Simulation summary

1. tetragonal CuGeP2 (I-42d, No. 122), under biaxial strain of +2% in the (001) plane: HSE06 calculated band gap 0.00 eV
2. triclinic ordered LiCaBr2.5Cl0.5 (P1, No. 1): HSE06 calculated band gap 5.99 eV
3. hexagonal CdHOBr (P6_3mc, No. 186), under biaxial strain of +4.5% in the (0001) plane: HSE06 calculated band gap 2.93 eV
4. monoclinic Ga2Sc (P2_1/m, No. 11): HISS calculated band gap 0.00 eV
5. monoclinic Ga3Al3InP4Sb3 (Cm, No. 8): DD-r2SCANH calculated band gap 0.99 eV
6. orthorhombic SnCd2Se2S2 (Fmm2, No. 42): HISS+SOC calculated band gap 2.58 eV
7. trigonal Al3NPAs (P3m1, No. 156), under 8 GPa pressure: r2SCAN0 calculated band gap 1.23 eV
8. rhombohedral RbIBr2 (R-3m, No. 166): HSE06 calculated band gap 2.91 eV
9. tetragonal WTi5Sb2 (P-4m2, No. 115): HSE06 calculated band gap 0.00 eV
10. orthorhombic AlCdNO (Pmc2_1, No. 26): HSE06 calculated band gap 1.92 eV
11. orthorhombic Zn3Si (Cmmm, No. 65): HSE06 calculated band gap 0.00 eV
12. hexagonal NiZrAs (P6_3/mmc, No. 194): PBEsol+DMFT calculated band gap 0.00 eV
13. tetragonal TlLi2AsSe4 (I-42m, No. 121), using the Li2TlAsS4 cell parameters: HSE06 calculated band gap 1.05 eV
14. BaScGeF (P4/nmm), on the lattice of BaAlGeF: r2SCAN calculated band gap 0.00 eV
15. tetragonal SnPdBaSi2 (I4mm, No. 107), using the BaPdGeSi2 cell parameters: HSE06 calculated band gap 0.00 eV
16. rhombohedral AlAgS2 (R-3m, No. 166): GW (G0W0@HSE06) calculated band gap 3.04 eV; vs expt.: AlAgS2 (I-42d): band gap 3.13 eV (single crystal, room-temperature gap)
17. tetragonal Cd2PdY3 (P4/mmm, No. 123): HSE06 calculated band gap 0.00 eV
18. triclinic In2Al2N2PAs (P1, No. 1): r2SCANh calculated band gap 1.63 eV
19. Ni3Sn4 (C2/m), at 10 GPa: TPSS calculated band gap 0.00 eV; vs expt.: Ni3Sn4 (C2/m) at ambient pressure: band gap 0 eV (metallic, no gap)
20. trigonal Al2GaP2As (P3m1, No. 156), under 2 GPa pressure: GW (G0W0@HSE06) calculated band gap 2.22 eV
21. orthorhombic BiY2SbO8 (Cmmm, No. 65): HSE06 calculated band gap 1.86 eV
22. rhombohedral Cd5PbTe5S (R3, No. 146): HSE06 calculated band gap 0.84 eV
23. monoclinic In4CaSb2 (C2/m, No. 12): HSE06 calculated band gap 0.00 eV
24. orthorhombic InBP2 (Pmc2_1, No. 26), using the GaBP2 cell parameters: PBEsol calculated band gap 0.00 eV